InGa$_2$AsSb$_2$ (P3m1, trigonal), -3.6% (0001) biaxial strain / WC / density of states N(E) averaged over approximately E$_F$ ± 0.2 eV: 0.121 states/eV per atom
Mg6SO3Se2 (P1), +1% biaxial strain in the (100) plane / r²SCAN / d$_{max}$ from Mg to its first coordination shell: 2.219 angstrom / lattice strain Δd/d$_0$ of the (100) planes: -0.690 %
MgZn$_5$S$_2$Se$_4$ (Cm, monoclinic), under uniaxial strain of -0.5% in the [001] direction / HSE06 / calculated direct gap E$_g$,dir: 2.752 eV
MgZn$_2$S$_3$ (P3m1, trigonal), under 2 GPa / HSE12 / calculated direct gap E$_g$,dir: 4.054 eV
Sc2Co2MnRuGe4 (C222) / rMS-RPBEl (remark: not the ground state) / net magnetic moment μ: 0.3 μB per atom
Y$_2$Zn$_2$AsSbO$_2$ (P4mm, tetragonal) / PET-MAD-S 1.6 (machine-learned potential) / mean atomic volume: 18 Å³/atom
tellurium(IV) oxide (TeO$_2$) (Fdd2, orthorhombic) / PET-OMAD-S (machine-learned potential) (remark: doubtful: it relaxed to a cell whose proportions differ from the given one's by over 8%) / mean atomic volume: 15 Å³/atom [measured: TeO2 (P41212): volume = 14.70 Å³/atom (diffraction)]
dicadmium stannate (Cd$_2$SnO$_4$) (Pbam, orthorhombic) / CHGNet 0.3.0+D3(BJ) (machine-learned potential) / lowest zone-center optical phonon frequency (negative if imaginary): 60.02 1/cm